Computed values

MACE-MPA-0 (machine-learned potential) predicts that tetragonal molybdenum disilicide (#123) has a volume of 16 Å³ per atom. Measurements on MoSi2 (I4/mmm) find a volume of 13.42 Å³/atom (diffraction).